DFT results

| Crystal | Symmetry | System | Functional | Calculated minimum vertical band gap [eV] | measured |
|---|---|---|---|---|---|
| SiO2 | P6222 | +3% biaxial strain in the (10-10) plane, other dimensions held | HSE06@PBE | 7.194 | unstrained SiO2 (P42/mnm): optical gap = 8.75 eV (single crystal, 290 K, optical absorption threshold) |
| Sr$_{2}$CaO$_{3}$ | P$\bar{3}$m1 | - | WC+SOC | 3.438 | - |
| Ba2SrCaTi4O12 | I4/mmm | - | r²SCAN | 2.356 | - |
| rutile GeO$_{2}$ | - | started as Pnnm | LDA | 1.287 | band gap = 4.6 eV (rutile) |